Cu2HgGeSe2Te2 (space group Fmm2) was studied in PBEsol, where its lowest optical-branch frequency at the BZ center (negative for an imaginary mode) equals 30.88 cm⁻¹, its mean phonon thermal conductivity κph at a temperature of 300 K equals 1.859 W/mK and its isotopically pure lattice thermal conductivity κ_pure at 300 K, averaged over x, y and z equals 1.875 W/mK. Within HSE06, Ta4NiIr7 (space group C2/m) is found to have an electronic density of states near the Fermi level (within about 0.4 eV) of 0.373 states/eV per atom. ScIrRh6 (space group Fm-3m) was studied in PBEsol, where its formation enthalpy equals -0.36 eV atom⁻¹. ScZrP2 (space group P4/mmm) was studied in r²SCAN, where its ρph(300 K) in the ab plane equals 20.95 μΩ·cm, its c-axis electron-phonon resistivity at 300 K equals 15.77 μΩ·cm, its electron-phonon mass enhancement parameter λ equals 0.384 and its electron mean free path λ (300 K) equals 7.767 nm. Within r2SCAN+D3(BJ), Li2Ag2TiS4 (space group I-42m) (remark: doubtful) is found to have an electron effective mass m* of 0.87 m0. Rh2Ga2Ge (space group P-3m1) was studied in SevenNet-0 (machine-learned potential), where its elastic modulus C44 equals 18.66 GPa, its Poisson's ratio (Voigt–Reuss–Hill average) equals 0.450, its vL (polycrystal) equals 4.481 km s⁻¹, its aggregate shear-wave velocity VS equals 1.346 km s⁻¹ and its ΘD (elastic) equals 180.9 K. Zn6Se5O (space group P31m) was studied in PBEsol, where its incompressibility equals 73 GPa. Within r2SCAN+D3(BJ), Be2Al2Si2P3N3 (space group P1) (remark: doubtful: differences from other cells or methods may come from unequal k-meshes, smearings or other settings) is found to have a one-third of the trace of the high-frequency dielectric tensor of 7.602. Within LDA, Ga5P3As2 (space group Imm2) is found to have an average volume per atom of 20.9 Å³/atom. Within r2SCAN+SOC, Ti3Pt4 (space group I4/mmm) (+1.6% uniaxial strain along [100], other dimensions held) is found to have an electronic density of states near the Fermi level (within about 0.2 eV) of 0.704 states/eV per atom. Within r²SCAN, Ca4AsPO (space group I4mm) is found to have a lowest optical-branch frequency at the BZ center (negative for an imaginary mode) of 104.9 cm⁻¹, a mean phonon thermal conductivity κph at a temperature of 300 K of 2.228 W/mK, a κL perpendicular to c at 300 K of 2.473 W/mK, a κph ∥ c at 300 K of 1.738 W/mK and an isotopically pure lattice thermal conductivity κ_pure at 300 K, averaged over x, y and z of 2.240 W/mK. Within HSE06+D3(BJ), Nb3Te2 (space group I4/mmm) is found to have a lowest optical-branch frequency at the BZ center (negative for an imaginary mode) of 60.04 cm⁻¹. Within vdW-DF, Hf3TaN (space group Pm-3m) (remark: without LO-TO splitting) is found to have a top zone-centre optical mode of 507 cm⁻¹. Within PET-OMAD-S (machine-learned potential), AgSnF6 (space group P-1) (+3% biaxial strain in the (001) plane, other dimensions held) (remark: without LO-TO splitting) is found to have a top zone-centre optical mode of 578 cm⁻¹. Within HSE06, Mg3Pt2AuGa3 (space group P-62m) is found to have an average volume per atom of 17.5 Å³/atom. Ba2PtSe (space group P4/mmm) was studied in r²SCAN, where its a-axis length equals 4.617 angstrom, its lattice constant c equals 6.521 angstrom, its volumetric mass density equals 6.556 g/cm3 and its mean NN distance equals 3.260 angstrom. In3Al2P4As (space group R3m) was studied in optB88-vdW, where its harmonic mean of the directional hole effective masses equals 0.214 m0. Mn6Al2GaSi3 (space group Immm) was studied in PBEsol, where its average volume per atom equals 11.9 Å³/atom. Within r²SCAN, ZrAuZn2 (space group Fm-3m) (on the lattice of TiAuZn2) is found to have an electron-phonon mass enhancement parameter λ of 0.687 and an electron mean free path λ (300 K) of 4.819 nm. CdIn2Te4 (space group I-42m) was studied in PET-OMAD-S+D3(BJ) (machine-learned potential), where its average volume per atom equals 32.4 Å³/atom. In experiments on CdIn2Te4 (I-4), the volume is 34.10 Å³/atom (diffraction). B2NP (space group P-4m2) was studied in TASK, where its harmonic mean of the directional hole effective masses equals 0.249 m0. SrLaAgAl (space group F-43m) was studied in AM05, where its electronic density of states near the Fermi level (within about 0.2 eV) equals 0.777 states/eV per atom and its ⟨vF⟩ equals 3.785 10⁵ m/s. Within r²SCAN, TiTaW2 (space group F-43m) is found to have an electronic density of states near the Fermi level (within about 0.2 eV) of 1.090 states/eV per atom, a ⟨vF⟩ of 5.287 10⁵ m/s, a G_VRH of 78.21 GPa, a VRH Young's modulus of 210.9 GPa, an elastic modulus C11 of 339.6 GPa and an elastic modulus C12 of 178.0 GPa. PbAs2O6 (space group P-31m) was studied in PBEsol, where its volumetric mass density equals 6.538 g/cm3, its mean NN distance equals 1.932 angstrom, its a-axis length equals 4.925 angstrom, its lattice constant c equals 5.478 angstrom and its mean Pb-site bond distance (CN = 6) equals 2.537 angstrom. In the lab, PbAs2O6 (P-31m) shows a density of 6.42 g/cm³ (288 K) and a = 4.87, c = 5.49 Å (PbSb2O6 type). Within PBEsol, K4SeSO6 (space group P3m1) (-1% biaxial strain in the (0001) plane) is found to have an energy relative to the unstrained structure of 0.685 meV per atom and an average in-plane stress (tensile positive) of -0.599 GPa. Hf2SnSiO8 (space group Cmm2) was studied in mTASK, where its electron effective mass m* equals 0.76 m0. TaW2Mo (space group Immm) was studied in EAM (force field), where its average volume per atom equals 16.3 Å³/atom. Rb2TaMnF6 (space group Fm-3m) was studied in HSE06, where its formation enthalpy equals -2.54 eV atom⁻¹. Within r2SCAN+D3(BJ), TiPtS4 (space group P-3m1) is found to have a formation enthalpy of -1.05 eV atom⁻¹. Cu2ZnSiSe2Te2 (space group Fmm2) was studied in HSE06, where its calculated smallest valence-to-conduction band gap at the same k-point equals 1.044 eV. WRu3 (space group Pmm2) was studied in r²SCAN, where its volumetric mass density equals 14.36 g/cm3, its mean NN distance equals 2.675 angstrom, its a-axis length equals 2.759 angstrom, its unit cell dimension b equals 4.337 angstrom, its lattice constant c equals 4.708 angstrom and its smallest separation between any tungsten atom and another atom equals 2.684 angstrom. Ca3S2Se (space group P-3m1) was studied in PET-OMat-S (machine-learned potential), where its elastic modulus C44 equals 41.14 GPa, its Poisson's ratio (Voigt–Reuss–Hill average) equals 0.225, its vL (polycrystal) equals 5.840 km s⁻¹, its aggregate shear-wave velocity VS equals 3.480 km s⁻¹ and its ΘD (elastic) equals 395.4 K.